Computed values

C2 Sc3 (space group P3m1) by r²SCAN → largest atomic moment 0.08 μB
Cu4 K1 Se3(102) surface (space group P4/mmm), slab: large by r²SCAN → adsorption energy of CO by r2SCAN -0.60 eV
Fe1 In1 Ni1 (space group F4̄3m) by r²SCAN → volume 16.3 Å³ per atom
Pd3SbS5 (space group P212121) by r²SCAN → net magnetic moment 0.00 μB per atom
N3 Nb1 Re5 (space group P6₃mc) by r²SCAN → shear modulus 222 GPa, Young's modulus 560 GPa
B1 Pt2 (space group Cmcm) by r2SCAN+rVV10 → density 17.61 g/cm³, cohesive energy 6.40 eV/atom, states at Fermi level 0.454 per eV per atom
Al2 Ir1 Zn1 (space group Fm3̄m) by r2SCAN+rVV10 → volume 13.8 Å³ per atom
Hf1 O4 Pt1 (space group Cmmm) by r²SCAN → bulk modulus 243 GPa
ScGeV2N2 (space group P63/mmc) by r²SCAN → density 5.82 g/cm³, energy above competing phases 44 meV/atom, cohesive energy 5.73 eV/atom, states at Fermi level 0.57 per eV per atom
Ge7 S3 (space group P3̄), H interstitial defect (Hᵢ) by r2SCAN, against HSE06's band edges → defect's donor level, below the conduction-band bottom 0.22 eV, defect's acceptor level, above the valence-band top 0.77 eV, defect's deepest level, from the nearer band edge 0.22 eV, formation energy of interstitial H⁺ at the valence-band top 0.79 eV
As1 Sc2 Se1 (space group R3̄m) by GGA-PBEsol → formation energy -1.60 eV per atom
Ti5Pt2Cu3In3Sn2 (space group Cm) by r²SCAN → net magnetic moment 0.00 μB per atom
Ru2VGe (space group Fm-3m), (110) surface by r²SCAN (remark: on (110), with the saddle 0.29 eV below the gas) → barrier to splitting gaseous H2O in r2SCAN 0.00 eV
Ni3V2O8 (space group R-3m), (12-32) surface by r²SCAN (remark: may be polar) → surface energy 1.21 J/m²
Cu1 N4 Na1 Ta2 (space group P3̄m1) by r2SCANh → calculated band gap 1.79 eV
C1 Ta1(101̄2) surface (space group P6₃/mmc) by r²SCAN → surface energy 2.41 J/m² [measured: C1 Ta1 (phase not stated): mean surface energy = 1.29 J/m² (1373 K)]
In2 O12 W3 (space group P2₁3) by r²SCAN → volume 19.9 Å³ per atom [measured: In2 O12 W3 (Pbcn): volume = 18.38 Å³/atom (diffraction)]
Ca1 Hf3 N5 Sc1 (space group C2/m) by r²SCAN → volume 12.1 Å³ per atom
Sc6Ta2C7 (space group Fm-3m) by HSE → calculated band gap 0.00 eV
As7 Bi1 Cu23 Na1 S32 (space group P4̄2m) by a learned potential, on a structure that the potential relaxed and DFT didn't → volume by a learned potential, on a structure that it relaxed and DFT didn't 18.51 Å³ per atom, formation energy by a learned potential, on a structure that it relaxed and DFT didn't -0.300 eV per atom, energy above rivals by a learned potential, on a structure that it relaxed and DFT didn't 25 meV per atom
Al2 As4 Cd1 Ge1 (space group I4̄2m) by r2SCAN with spin-orbit coupling → linear coefficient of the conduction edge's spin splitting in r2SCAN 0.05 eV Å, share of Rashba's pattern in the conduction edge's spins in r2SCAN 0.00 %, valley splitting of the valence edge in r2SCAN 0.000 meV
Al3 Co1 O6 (space group Ia3̄) by r²SCAN → energy above competing phases 51 meV/atom
Ba1 Cu2 O2(100) surface (space group I4₁/amd) by r2SCAN+rVV10 → semilocal electron affinity 1.96 eV, semilocal ionisation energy 3.52 eV
N17 O4 Zr19(0001) surface (space group P3m1) by GGA-PBEsol → surface energy 0.05 J/m²
Ta2RuOs (space group Fm-3m), (211) surface by r2SCAN+rVV10 → work function 4.38 eV
Al1 Ti1 Zn2(111) surface (space group P4/mmm) by RPBE → adsorption energy of Cl by RPBE -1.65 eV, adsorption energy of OH by RPBE -1.22 eV, adsorption energy of Cl less that of OH by RPBE -0.43 eV
Ni2 Pd4 Pt3(105) surface (space group I4mm) by r²SCAN → surface energy 1.87 J/m²
PtAlSi (space group P42/mmc) by r²SCAN → density 8.53 g/cm³, energy above competing phases -31 meV/atom, cohesive energy 5.44 eV/atom, states at Fermi level 0.27 per eV per atom
Ta2Ni5Pd (space group P4/mmm) by r²SCAN → volume 12.6 Å³ per atom
CuZnAl2Si3BN8 (space group P-4), Fe on Al's site by r2SCAN, against HSE06's band edges → defect's acceptor level, above the valence-band top 2.27 eV, defect's deepest level, from the nearer band edge 1.50 eV
O20 Sn7 Zr3 (space group P2/c) by HSE → calculated least direct gap 4.13 eV, calculated band gap with spin-orbit coupling 4.13 eV, density 6.57 g/cm³, energy above competing phases 29 meV/atom
BaPbS2 (space group P21/c) by HSE → complexity factor of the holes in HSE06 1.7, hole mass in HSE06, in the lightest direction 0.41 mₑ, hole mass in HSE06, in the heaviest direction 0.74 mₑ, least vertical distance from the holes' band to the next, near its edge, in HSE06 0.00 eV, assured complexity factor of the holes in HSE06 1.7, assured density-of-states mass of the holes in HSE06 0.76 mₑ